| crystal | symmetry | system | theory | remark | result | measured |
|---|---|---|---|---|---|---|
| beta-quartz silicon dioxide | - | +1% (0001) biaxial strain | PBE | - | cell volume per atom 14 Å3/atom | unstrained SiO2 (P6222): volume 13.23 Å³/atom (diffraction) |
| intermetallic Mo$_{2}$Ru$_{3}$Co | Cm, No. 8 | - | SevenNet-l3i5 (machine-learned potential) | without LO-TO splitting | ω$_{max}$(Γ) 241 cm⁻¹ | - |